Sc3FeO in Pm-3m (-0.5% biaxial strain in the (111) plane) was studied in DFT (r2SCAN) (remark: without LO-TO splitting), where its highest zone-center phonon frequency equals 462 cm⁻¹.

Within PET-OMat-S (machine-learned potential), AlB2As3 in P3m1 is found to have a mean lattice thermal conductivity at 300 K of 64.23 W/(m K), a lattice thermal conductivity across the c axis at 300 K of 75.11 W/(m K), a lattice thermal conductivity along the c axis at 300 K of 42.47 W/(m K) and a mean lattice thermal conductivity at 300 K with a single isotope of each element of 65.38 W/(m K).

Zr₃S₅Te in P3m1, trigonal was studied in optPBE-vdW, where its density of states within about 0.2 eV of the Fermi level equals 0.235 states/eV per atom, its shear modulus (Hill average) equals 18.86 GPa, its Young's modulus (Hill average) equals 46.64 GPa, its elastic constant C11 equals 106.6 GPa, its elastic constant C12 equals 22.01 GPa and its elastic constant C13 equals 7.90 GPa.

Within DFT (LDA), 3C-AlN (under uniaxial strain of -1.5% in the [111] direction, other dimensions fixed) is found to have a theoretical band gap of 3.16 eV. As measured, unstrained AlN (zincblende, F-43m) has a band gap of 5.4 eV (indirect).

Within DFT (r2SCAN), Ga₃AlPN₃ in Pm, monoclinic (under uniaxial strain of -1.6% in the [100] direction) is found to have an energy relative to the unstrained cell of 3.112 meV/atom and a uniaxial stress, positive in tension of -4.746 GPa.

the rubidium yttrium thallium sulfide RbY₂TlS₄ in P6̄m2, hexagonal was studied in DFT (r2SCAN), where its lowest optical phonon at the zone centre (negative if imaginary) equals 39.85 cm⁻¹.

intermetallic TaHfWMo in F4̄3m, cubic (in the TaNbWMo lattice) was studied in mBEEF, where its density of states within about 0.2 eV of the Fermi level equals 1.024 states/eV per atom and its mean Fermi velocity equals 6.040 10⁵ m/s.

Within DFT (PBEsol), AuInGe₂O₆ in R3, rhombohedral (remark: without LO-TO splitting) is found to have a highest zone-center phonon frequency of 628 cm⁻¹.

the manganese iron boride MnFeB₂ in Amm2, orthorhombic ((001) biaxial strain, ε = +4.5%) was studied in HISS (remark: doubtful), where its volume equals 9.4 Å³ per atom.

Within PET-MAD-S 1.6 (machine-learned potential), the francium sodium chloride Fr₂Na₃Cl₅ in C2/m, monoclinic is found to have a volume of 31.2 Å³ per atom.

Cu2GeS2Te in Imm2 (+1% uniaxial strain along [010]) was studied in HSE12s, where its theoretical band gap equals 1.13 eV.

Within HSE06+BSE, the strontium zirconium oxide Sr₆ZrO₈ in Fm3̄m, cubic (under uniaxial strain of +3% in the [111] direction) is found to have a refractive index at 589 nm with excitons of 1.973.

BiAsS in C2/m, monoclinic (at 1 GPa) was studied in HSE06+D3(BJ) (remark: without LO-TO splitting), where its highest zone-center phonon frequency equals 228 cm⁻¹.

Within hybrid DFT (HSE06), BiSb₃STe₅ in R3m, rhombohedral (remark: doubtful: it includes the strain energy of another functional's geometry) is found to have a formation energy of -0.14 eV per atom.

hP12-WB2 in P63/mmc was studied in SevenNet-l3i5 (machine-learned potential) (remark: without LO-TO splitting), where its highest zone-center phonon frequency equals 743 cm⁻¹.

Within DFT (PBEsol), the cesium iodide CsI₂ in C2/m, monoclinic ((100) biaxial strain, ε = -2%) is found to have an energy relative to the unstrained cell of 1.974 meV/atom and a mean in-plane stress, positive in tension of -0.314 GPa.

Within DFT (PBEsol), Al₂SiS in I4̄2d, tetragonal is found to have an elastic Debye temperature of 463.4 K.

Fr₂Na₃I₂Br₃ in C2/m, monoclinic was studied in DFT (PBEsol), where its volume equals 38.1 Å³ per atom.

galena (PbS) in Fm3̄m, cubic was studied in DFT (LDA), where its volume equals 24.8 Å³ per atom. In experiments on it, the volume is 25.86 Å³/atom (120 K, diffraction).

the beryllium cadmium selenide BeCd₃Se₄ in I4̄2m, tetragonal was studied in PET-OMAD-S (machine-learned potential), where its volume equals 24.7 Å³ per atom.

Sn₃PtS₆Se₂ in P3m1, trigonal (under uniaxial strain of +2.4% in the [112̄0] direction) was studied in HSE12, where its theoretical smallest direct gap equals 2.240 eV.

Within hybrid DFT (HSE06), intermetallic Cr₃Pd₂ in Fmmm, orthorhombic is found to have a volume of 12.7 Å³ per atom.

the vanadium niobium germanide VNbGe₄ in C2/m, monoclinic was studied in DFT (r2SCAN), where its lowest optical phonon at the zone centre (negative if imaginary) equals 128.8 cm⁻¹.

In4AlP5 in R3m was studied in hybrid DFT (HSE06), where its theoretical band gap equals 1.72 eV. In experiments on Al0.2In0.8P (P63mc), the band gap is 1.8 eV (nanostructure, 300 K, broad cathodoluminescence peak assigned to the shell).

Within DFT (r2SCAN), pyrochlore Lu2Ti2O7 in Fd-3m is found to have a static dielectric constant of 274.8.

CoAg₃C₆P₆ in P3̄1m, trigonal was studied in PET-OMat-S (machine-learned potential) (remark: doubtful: it relaxed to a cell whose proportions differ from the given one's by over 8%), where its volume equals 23.0 Å³ per atom.

Within PET-OMat-S (machine-learned potential), Ba₂Pt₂RhAuB₄ in C222, orthorhombic is found to have a shear modulus (Hill average) of 42.19 GPa, a Young's modulus (Hill average) of 109.3 GPa, a Poisson's ratio (Hill average) of 0.295, a longitudinal speed of sound in a polycrystal of 4.000 km/s, a transverse speed of sound in a polycrystal of 2.156 km/s and an elastic Debye temperature of 271.2 K.

Within TASK, CsK3Au2Bi2 in Pm (remark: doubtful) is found to have a hole mass (harmonic mean over directions) of 2.575 m_e.

Ti2Ni2Si in Immm was studied in DFT (PBEsol), where its formation energy equals -0.62 eV per atom.

Within hybrid DFT (HSE06), intermetallic Mg₆NiPtPd₄ in I4/mmm, tetragonal (under uniaxial strain of -1.6% in the [001] direction) is found to have a density of states within about 0.4 eV of the Fermi level of 0.253 states/eV per atom, an energy relative to the unstrained cell of 1.040 meV/atom and a uniaxial stress, positive in tension of -1.167 GPa.

Within hybrid DFT (HSE06), Fe₂PdPtNi₄B₄ in Amm2, orthorhombic is found to have a volume of 9.8 Å³ per atom.

Within r2SCAN+D3(BJ), intermetallic YCuIn in P6̄2m, hexagonal is found to have a formation energy of -0.52 eV per atom.